Computed values

According to r²SCAN+rVV10, PtGeBr6 (R-3) has a calculated Eg of 1.01 eV.
At the HSEsol level, Ca2PdN2 (Cmc21) shows a calculated Eg of 2.46 eV.
At the r²SCAN+rVV10 level, PbSnSe2 (Pmc21) shows a calculated Eg of 0.87 eV.
According to hybrid DFT (HSE06), Zr2Br3Cl (P-6m2) has a calculated Eg of 1.04 eV.
At the HSE06 with spin-orbit coupling level, Tl3TaTe4 (I-43m) shows a calculated Eg of 1.62 eV.
At the hybrid DFT (HSE06) level, Mg5Si2Te (P4/nmm) shows a calculated Eg of 0.93 eV.
At the DD-r²SCANH with spin-orbit coupling level, potassium metagermanate (Cmc21) shows a calculated Eg of 7.25 eV.
At the r²SCAN+D4 level, PNH2Br3 (P-1) shows a calculated Eg of 1.96 eV.
According to r²SCAN+rVV10, Sr3Sc2O5Br2 (I4/mmm) has a calculated Eg of 4.61 eV.
According to GW (G0W0 from r²SCAN), InThNSe2 (P21/m) has a calculated Eg of 1.41 eV.
At the DFT (r2SCAN) level, RuSi2 (Fm-3m) shows a calculated Eg of 0.00 eV.
At the hybrid DFT (HSE06) level, zirconium dibromide (R3m) shows a calculated Eg of 1.12 eV.
According to DFT (r2SCAN), Li6Pb2O5 (C2/m) has a calculated Eg of 3.01 eV.
According to r²SCAN+U, Li2AlCrO4 (P2/c) has a calculated Eg of 4.03 eV.
At the hybrid DFT (HSE06) level, LiFe3O5 (P1) shows a calculated Eg of 3.98 eV.
According to hybrid DFT (HSE06), Re3Te2S2Cl (P-1) has a calculated Eg of 1.38 eV.
According to r²SCAN+U, iron vanadate (C2221) has a calculated Eg of 2.85 eV. In experiments on FeVO4 (P-1), the optical gap is 2.1 eV.
According to HSEsol, Cs2GeI2Cl2 (Fmm2) has a calculated Eg of 2.94 eV.
According to hybrid DFT (HSE06), PH2F3 (P1) has a calculated Eg of 8.23 eV.
At the DFT (r2SCAN) level, SrPt4B4 (I4/m) shows a calculated Eg of 0.00 eV.
At the DFT-PBE level, antimony trioxide (Pnn2) shows a calculated Eg of 1.51 eV. Experiment gives Sb2O3 (phase not stated) a band gap of 4.2 eV.
According to r²SCAN+D3, Cu3Cl4 (P-43m) has a calculated Eg of 0.00 eV.
According to HSE06 with spin-orbit coupling, Lu2ZnSe4 (Fd-3m) has a calculated Eg of 0.88 eV.
According to hybrid DFT (HSE06), Ba4Hf3S10 (I4/mmm) has a calculated Eg of 1.47 eV.
According to hybrid DFT (HSE06), CuB9N9I (P-6) has a calculated Eg of 3.04 eV.
At the hybrid DFT (HSE06) level, La3Au3As4 (I-43d) shows a calculated Eg of 1.26 eV.
According to hybrid DFT (HSE06), Ba2CoTaSe6 (C2/m) has a calculated Eg of 0.76 eV.
At the DFT (r2SCAN) level, Fe3Rh3Si2 (P-4m2) shows a calculated Eg of 0.00 eV.
At the hybrid DFT (HSE06) level, BaHfN2 (P4/nmm) shows a calculated Eg of 2.34 eV. In the lab, it shows a band gap of 2.17 eV (polycrystal, optical absorption edge).
At the hybrid DFT (HSE06) level, KLiSe (Pnma) shows a calculated Eg of 3.36 eV.
At the hybrid DFT (HSE06) level, KInSn2S6 (Cmcm) shows a calculated Eg of 2.54 eV. When KInSn2S6 (trigonal, R-3m) is measured, the band gap is 2.17 eV.
According to DFT (r2SCAN), CeYNi4 (F-43m) (no spin) has a calculated Eg of 0.00 eV.